Simulation summary

GW (G0W0@r2SCAN) gives LiAlTe2 (I-42d) (start: r²SCAN) a computed E_gap of 3.7 eV.

HSE gives orthorhombic RbMn4AsS3 (Amm2) a computed E_gap of 2.2 eV.

HSE gives Tl3NbS4 (I-43m) a computed E_gap of 3.2 eV. In experiments on it, the optical gap is 2.5 eV (optical transmittance edge).

GGA-PBE predicts that tetragonal Cs5MnS4 (I-4) has a computed E_gap of 0.3 eV.

HSE gives NaAgP2S6 (P1) a computed E_gap of 3.3 eV.

r²SCAN predicts that CaCuAuGa2 (P4/nmm) has a computed E_gap of 0.0 eV.

r²SCAN predicts that tetragonal MgClF (P4/nmm) has a computed E_gap of 5.6 eV.

r²SCAN predicts that NaNi2S2 (P-3m1) has a computed E_gap of 0.0 eV.

r²SCAN gives monoclinic Li7B4AsO12 (P2) a computed E_gap of 3.1 eV.

HSE06+D3 predicts that NbVO4 (P212121) has a computed E_gap of 1.8 eV.

r²SCAN gives tetragonal NbPd2Zn (P4/mmm) a computed E_gap of 0.0 eV.

r²SCAN gives tetragonal MnGaAs2 (I-42d) a computed E_gap of 0.0 eV.

r2SCAN+rVV10 predicts that hexagonal B2O3 (P6_3/m) has a computed E_gap of 7.3 eV. In the lab, B2O3 (phase not stated) shows a band gap of 9.0 eV.

HSE predicts that rhombohedral Ac3BiSe3 (R3c) has a computed E_gap of 1.1 eV.

HSE predicts that hexagonal SrAgAs (P6_3/mmc) has a computed E_gap of 0.3 eV.

HSE gives monoclinic Y3ThPSe5 (P2_1/m) a computed E_gap of 0.5 eV.

r2SCAN+U gives orthorhombic SrNiF4 (Cmc2_1) a computed E_gap of 5.2 eV.

r²SCAN gives tetragonal TiTaTc (P4mm) a computed E_gap of 0.0 eV.

GW (G0W0@r2SCAN) predicts that CsInCl3 (Fm-3m) (start: r²SCAN) has a computed E_gap of 3.1 eV. In the lab, CsInCl3 (charge-ordered distorted double perovskite, I4/m) shows an optical gap of 2.9 eV (300 K, optical absorbance in diamond anvil cell).

HSE predicts that RaBaW2O8 (I-4) has a computed E_gap of 6.4 eV.

HSE gives LiSr2AuP2 (Pmma) a computed E_gap of 0.7 eV.

GGA-PBE predicts that hexagonal NaLuO2 (P6_3/mmc) has a computed E_gap of 3.4 eV.

HSE predicts that rhombohedral KInO2 (R-3m) has a computed E_gap of 3.7 eV.

r²SCAN gives monoclinic Fe3O4(OH) (Cm) a computed E_gap of 1.5 eV.